First-principles data

wolframite InTaO$_{4}$ (space group P2/c, No. 13), Pt on the Ta site (PtTa), 12.5% Pt-doped by HSE => cell length a 4.820 Å, unit cell dimension b 5.784 Å, unit-cell edge length c 5.185 Å, avg. dopant–NN distance (6 neighbors) 1.972 Å, relative change in volume per atom -0.201 %
AgInTe2 (space group I-42d), Fe substituting for In, 1 in 10 by HSE => cell length a 6.511 Å, unit-cell edge length c 12.76 Å, avg. dopant–NN distance (4 neighbors) 2.629 Å, relative change in volume per atom -1.194 %
pyrite-type GeN$_{2}$ by HSE => cell length a 4.657 Å, ρ 6.618 g/cm^3, mean distance to the closest neighbouring atom 1.626 Å, smallest interatomic separation 1.438 Å; vs expt.: a = 4.67 Å
Cd$_{3}$HgZn$_{2}$S$_{6}$ (space group P3m1, No. 156), Ga on the Cd site (GaCd) (site 1 of 3), site fraction 1/12 by r²SCAN => cell length a 4.026 Å, unit-cell edge length c 19.99 Å, avg. dopant–NN distance (4 neighbors) 2.339 Å, relative change in volume per atom -0.343 %
NaHgPO4 (space group Cmcm), Si substituting for P, 1 in 4 by r²SCAN => cell length a 5.883 Å, unit cell dimension b 9.404 Å, unit-cell edge length c 6.483 Å, avg. dopant–NN distance (4 neighbors) 1.627 Å, relative change in volume per atom 0.824 %
CsTiO6I (space group P312) by HSE => cell length a 5.174 Å, unit-cell edge length c 6.799 Å
Cu2InGaO4 (space group Imm2) by r²SCAN => cell length a 3.129 Å, unit cell dimension b 22.95 Å, unit-cell edge length c 5.462 Å
MoReS$_{3}$Te (space group Pm, No. 6) by r2SCAN+D3(BJ) => cell length a 5.594 Å, unit cell dimension b 3.220 Å, unit-cell edge length c 6.742 Å, cell angle beta (conventional cell) 104.2 °
Ti$_{6}$Co$_{5}$Cu (space group Immm, No. 71), Ga on the Co site (GaCo) (site 2 of 3), site fraction 1/10 by r²SCAN => cell length a 4.274 Å, unit cell dimension b 6.024 Å, unit-cell edge length c 12.82 Å, avg. dopant–NN distance (8 neighbors) 2.670 Å, relative change in volume per atom 1.625 %
trirutile-type MgTa$_{2}$O$_{6}$, H on the O site (HO) (site 2 of 2), site fraction 1/24 by r²SCAN => cell length a 4.724 Å, unit-cell edge length c 9.227 Å, avg. dopant–NN distance (3 neighbors) 2.149 Å, relative change in volume per atom 0.395 %
Ca$_{2}$LaRh (space group Cmcm, No. 63) by r²SCAN => cell length a 3.958 Å, unit cell dimension b 13.09 Å, unit-cell edge length c 9.868 Å, ρ 4.183 g/cm^3, mean distance to the closest neighbouring atom 2.884 Å, smallest interatomic separation 2.659 Å
SnSb$_{2}$Te$_{4}$ (space group R-3m, No. 166), P on the Sb site (PSb), site fraction 1/8 by r2SCAN+rVV10 => cell length a 4.307 Å, unit-cell edge length c 42.06 Å, avg. dopant–NN distance (6 neighbors) 2.970 Å, relative change in volume per atom -1.225 %